KCuH2 (I-42d), neutral H vacancy, 32-atom cell; HSE06 (remark: doubtful); theoretical largest gap near EF: 0.923 eV
tetragonal ZrTiFe2Ir2Al2 (P-4m2), Ru_Fe center, 1 in every 8 substituted; HSE06; theoretical largest gap near EF: 1.515 eV; theoretical energy separation between the highest filled and lowest empty states: 1.515 eV
WMo3S6Te2 (Pm), neutral Te vacancy (next to 3 Mo), 24-atom cell; evGW0@r2SCAN; theoretical largest gap near EF: 0.589 eV; theoretical energy separation between the highest filled and lowest empty states: 0.589 eV
NiGaAlO4 (Imma); DD-RSH-CAM (remark: not the ground state); theoretical largest gap near EF: 5.369 eV; theoretical energy separation between the highest filled and lowest empty states: 5.369 eV; largest on-site spin moment: 1.831 Bohr magnetons
trigonal InGaAl4As6 (P3m1), V_Ga^0 center, 48-atom supercell; DD-RSH-CAM (remark: doubtful: the moment doesn't fit the electron count, so bands are partly filled on this k-mesh); theoretical largest gap near EF: 0.705 eV; theoretical energy separation between the highest filled and lowest empty states: 0.000 eV; total spin moment per cell: 2 Bohr magnetons; largest on-site spin moment: 0.322 Bohr magnetons
scheelite ZrGeO4, Rh_Zr center, 1 in every 8 substituted; HSE06 (remark: doubtful: the cell isn't fully relaxed); theoretical largest gap near EF: 1.848 eV; theoretical energy separation between the highest filled and lowest empty states: 1.848 eV; total spin moment per cell: 1 Bohr magnetons; largest on-site spin moment: 0.654 Bohr magnetons
In2Ga3P5 (C2); r2SCAN+rVV10; theoretical largest gap near EF: 1.764 eV; theoretical energy separation between the highest filled and lowest empty states: 1.764 eV; vs experiment: Ga0.6In0.4P (alloy, F-43m): band gap 1.85 eV (approximate; 30-35 nm film made by In ion implantation of GaP(111) and annealing)
tetragonal ZnAl2Te4 (I-4); DD-PBE0; theoretical largest gap near EF: 2.382 eV; theoretical energy separation between the highest filled and lowest empty states: 2.382 eV
rhombohedral Ba2LaTaO6 (R-3), O_i^0 center, 30-atom supercell; HSE06; theoretical largest gap near EF: 5.012 eV; theoretical energy separation between the highest filled and lowest empty states: 5.012 eV
Cu2HgSnS4 (Pmn21), As substituting for S (site 3 of 3), 12.5% As; HSE06; theoretical largest gap near EF: 0.465 eV; theoretical energy separation between the highest filled and lowest empty states: 0.000 eV; vs experiment: undoped Cu2HgSnS4 (I-42m): band gap 0.9 eV (powder, diffuse reflectance)
monoclinic CdGa4P4S (Cm), Hg_Ga center (site 2 of 4), 1 in every 12 substituted; vdW-DF2; theoretical largest gap near EF: 0.936 eV; theoretical energy separation between the highest filled and lowest empty states: 0.000 eV
trigonal Mo2Se3Te (P3m1); HSE06@PBE; theoretical largest gap near EF: 1.179 eV; theoretical energy separation between the highest filled and lowest empty states: 1.179 eV; vs experiment: Mo2Se3Te (alloy, P63/mmc): optical gap 1.42 eV (1 layer, photoluminescence peak)
YSiTe3, neutral Y vacancy in a sheet, 40-atom cell; LDA (remark: doubtful: the moment doesn't fit the electron count, so bands are partly filled on this k-mesh); theoretical largest gap near EF: 0.932 eV; theoretical energy separation between the highest filled and lowest empty states: 0.000 eV
hexagonal MgGd3AlS7 (P63); HISS; theoretical largest gap near EF: 3.783 eV; theoretical energy separation between the highest filled and lowest empty states: 3.783 eV; largest on-site spin moment: 7.013 Bohr magnetons
orthorhombic Al7As4Sb3 (Imm2), V_Al^0 center (site 1 of 4), 28-atom supercell; r2SCAN; theoretical largest gap near EF: 0.749 eV; theoretical energy separation between the highest filled and lowest empty states: 0.000 eV; vs experiment: Al7As4Sb3 (alloy, F-43m): band gap 1.64 eV (film, photocurrent spectrum)
triclinic MnC2N2S2 (P-1); r2SCAN+rVV10; theoretical largest gap near EF: 1.925 eV; theoretical energy separation between the highest filled and lowest empty states: 1.925 eV; vs experiment: MnC2N2S2 (C2/m): band gap 4.2 eV (powder, diffuse reflectance)